DFT results

Q: What does r2SCAN+D3(BJ) give for monoclinic ordered WS0.5Te1.5 (Pm)?
A: The ΔEf is -0.26 eV per atom.

Q: What does N12 give for triclinic ordered Ba2HgAs0.5P1.5 (P1) (remark: doubtful: it includes the strain energy of another functional's geometry)?
A: The ΔEf is -0.73 eV per atom.

Task: estimate the PBEsol result for tetragonal AgIn2PSe2 (I-4m2).
Answer: ΔEf -0.31 eV per atom

Task: estimate the LDA result for cubic NiPdSnTi (F-43m) (remark: doubtful: it includes the strain energy of another functional's geometry).
Answer: ΔEf -0.52 eV per atom

Task: estimate the HSE06 result for tetragonal Al4Fe4Ga4Sc (I4/mmm) (remark: doubtful: it includes the strain energy of another functional's geometry).
Answer: ΔEf -0.25 eV per atom

Q: What does LDA give for orthorhombic IrPTe (Pmn21) (remark: doubtful: it includes the strain energy of another functional's geometry)?
A: The ΔEf is -0.43 eV per atom.

Q: What does HSE06 give for trigonal Co2Cu4NiPt (P3m1) (remark: doubtful: it includes the strain energy of another functional's geometry)?
A: The ΔEf is -0.01 eV per atom.

Task: estimate the rVV10 result for monoclinic Bi5S4SbTe5 (Cm).
Answer: ΔEf -0.28 eV per atom

Q: What does rVV10 give for monoclinic ordered W0.6Mo0.4S1.2Se0.8 (Cm)?
A: The ΔEf is -0.76 eV per atom.

Q: What does MACE-MPA-0+D3(BJ) (machine-learned potential) give for RbAg2Cl3 (Immm)?
A: The ΔEf is -1.09 eV per atom.

Task: estimate the r2SCAN result for Ca2AgAu3Ge2S8 (P2).
Answer: ΔEf -0.78 eV per atom

Q: What does WC give for tetragonal Br2Na4O (I4/mmm)?
A: The ΔEf is -1.50 eV per atom.

Task: estimate the optB88-vdW result for monoclinic Ag8Ga3 (C2/m) (remark: doubtful: it includes the strain energy of another functional's geometry).
Answer: ΔEf 0.02 eV per atom

Task: estimate the r2SCAN+SOC result for orthorhombic Al2LaRh (Cmcm).
Answer: ΔEf -0.84 eV per atom

Q: What does SevenNet-l3i5 (machine-learned potential) give for beta-Ba2O4Ti?
A: The ΔEf is -3.02 eV per atom.
In experiments on it, the formation enthalpy is -2243 kJ/mol.

Task: estimate the r2SCAN result for hexagonal AuSnU (P63/mmc).
Answer: ΔEf -0.35 eV per atom

Q: What does r2SCAN give for hexagonal Pd2SbY (P63/mmc)?
A: The ΔEf is -0.95 eV per atom.

Q: What does MACE-MPA-0 (machine-learned potential) give for orthorhombic Ge2HfRu3SiZr2 (Amm2)?
A: The ΔEf is -0.87 eV per atom.

Q: What does PET-OMAD-S+D3(BJ) (machine-learned potential) give for monoclinic Ga2Se5 (C2/m)?
A: The ΔEf is -0.37 eV per atom.

Q: What does PBEsol give for tetragonal AuBaSc (P4/nmm)?
A: The ΔEf is -0.52 eV per atom.

Task: estimate the MACE-MPA-0 (machine-learned potential) result for a two-dimensional crystal of monoclinic Mo3S10Ta2 (Cm) (number of layers: 1) (remark: doubtful: it includes the strain energy of another functional's geometry).
Answer: ΔEf -0.94 eV per atom

Q: What does r2SCAN give for MgAgCu2 (I4/mmm)?
A: The ΔEf is -0.01 eV per atom.

Q: What does PBEsol+D3(BJ) give for hexagonal ClLi (P63/mmc) (remark: doubtful: it includes the strain energy of another functional's geometry)?
A: The ΔEf is -1.97 eV per atom.
Experimentally, ClLi (Fm-3m) has a formation enthalpy of -408.5 kJ/mol (compiled standard enthalpy).

Q: What does OFR2 give for monoclinic Co3MnNi3Pd (Pm) (remark: doubtful: it includes the strain energy of another functional's geometry)?
A: The ΔEf is 0.05 eV per atom.